Computed values

rigid-ion Morse (force field) run on tetragonal SrZrO3 [I4/mcm], -2% uniaxial strain along [110] finished: volume = 13.9 Å³/atom; vs experimental value: unstrained SrZrO3 (Pnma): volume = 13.79 Å³/atom (diffraction)
r2SCAN run on Cs2SBrF6 [Fm-3m] finished: volume = 21.5 Å³/atom
PBE run on hafnium nickel silicide (HfNi2Si2) [I4/mmm], (001) plane strained biaxially by -1.6% finished: lattice constant a = 3.692 Å, lattice constant c = 9.853 Å, density = 8.704 g/cm³, mean distance to the nearest neighbour = 2.382 Å, shortest distance from Si to its first shell of neighbours = 2.264 Å, longest distance from Si to its first shell of neighbours = 2.306 Å
RPBE run on PtNiGeSi [Pm] (remark: doubtful: it includes the strain energy of another functional's geometry) finished: formation energy = -0.45 eV/atom